Calculated properties

compound & space group & system & functional & remark & volume per atom [Å^3/atom] & experiment \\
\hline
LaMg4Ge3 & P4/mmm & - & MS1 & - & 22.0 & - \\
2H-NbS2 & P63/mmc & +0.75% uniaxial strain along [1-100] & r2SCAN+D3(BJ) & - & 19.2 & - \\
MgCdS2 & P-3m1 & - & DFT-HSE06 & - & 19.1 & - \\
PbSnLi8O8 & Amm2 & - & MACE-MPA-0 (machine-learned potential) & - & 11.3 & - \\
CsClF2 & R-3m & - & PET-MAD-S 1.6 (machine-learned potential) & - & 29.5 & - \\
B19 PdTi & Pmma & ε_[100] = -2.4%, uniaxial & SevenNet-l3i5 (machine-learned potential) & - & 15.8 & unstrained PdTi (Pm-3m): volume 16.08 Å³/atom (diffraction) \\
In5AgY6 & Cmmm & - & PET-MAD-S 1.6 (machine-learned potential) & - & 26.1 & - \\
Zr3ScPt4Pd8 & I4/mmm & - & DFT-HSE06 & - & 15.9 & - \\
Bi2Mg4N & I4/mmm & - & LAK & - & 21.1 & - \\
PdPbF6 & R-3m & - & N12 & - & 13.3 & - \\
C2H6Br2SSe & P21/c & 1 GPa & r2SCAN+D3(BJ)-ATM & - & 14.1 & C2H6Br2SSe (P21/c) at ambient pressure: volume 14.88 Å³/atom (100 K, diffraction) \\
cubic aluminum nitride & F-43m & 3 GPa & DFT-HSE06 & - & 10.3 & AlN (P63mc) at ambient pressure: volume 10.43 Å³/atom (diffraction) \\
Al2NiVMn2Ti2 & P-4m2 & - & PET-OMat-S (machine-learned potential) & doubtful: it relaxed to a cell whose proportions differ from the given one's by over 8% & 13.5 & - \\
C6H6In2F2O4 & P-1 & 0.5 GPa & r2SCAN+D3(BJ)-ATM & - & 10.5 & - \\
HgGaBr4 & P-1 & - & r2SCAN+D3(BJ) & - & 31.2 & - \\
C16H12N2O8PtS4 & P-1 & - & r2SCAN+rVV10 & - & 11.0 & volume 11.49 Å³/atom (173 K, diffraction) \\
LiPdSr2As2 & P-6m2 & ε_[010] = +0.5%, uniaxial & DFT-r2SCAN & - & 23.7 & - \\
AlAu4Ag4 & Cm & (001) in-plane biaxial strain of +1% & PET-MAD-S 1.6 (machine-learned potential) & - & 17.4 & - \\
Zr2S & P63/mmc & 7.5 GPa & PET-MAD-S 1.6 (machine-learned potential) & - & 19.2 & - \\
Nb2O5 & Pnma & - & DFT-PBEsol & - & 13.9 & Nb2O5 (C2/c): volume 11.91 Å³/atom (diffraction) \\
Al4AgCo2Ir & R-3m & - & DFT-PBEsol & - & 13.0 & - \\
Ni8Y2SiGe & Immm & - & DFT-r2SCAN & - & 13.5 & - \\
TaLaSr2O6 & R-3 & - & BLYP & - & 16.0 & - \\
α-magnesium pyrovanadate & - & ε_[010] = -2%, uniaxial & r2SCAN+D3(BJ)-ATM & - & 11.5 & unstrained Mg2V2O7 (P21/c): volume 11.74 Å³/atom (diffraction) \\
Ga5NPAs3 & Cm & 6 GPa & GFN1-xTB (tight binding) & - & 19.4 & - \\
RaAs2O6 & P-31m & ε_[1-100] = +0.8%, uniaxial & DFT-r2SCAN & - & 14.1 & - \\
AuAl3O6 & P-1 & - & MACE-MPA-0 (machine-learned potential) & - & 10.5 & - \\
cesium manganese iodide (CsMnI3) & Pm-3m & - & PET-OMat-S (machine-learned potential) & - & 40.3 & CsMnI3 (P63/mmc): volume 40.42 Å³/atom (diffraction) \\
PdNiRu2Si2 & P4/mmm & - & SevenNet-l3i5 (machine-learned potential) & - & 13.3 & - \\
TcSr2O4 & I4/mmm & - & MACE-MPA-0 (machine-learned potential) & - & 14.0 & - \\
BiSnMg8Ba4As6 & I-42m & - & GAM & - & 27.7 & - \\
Ag3O2 & R-3m & - & DFT-r2SCAN & - & 16.5 & - \\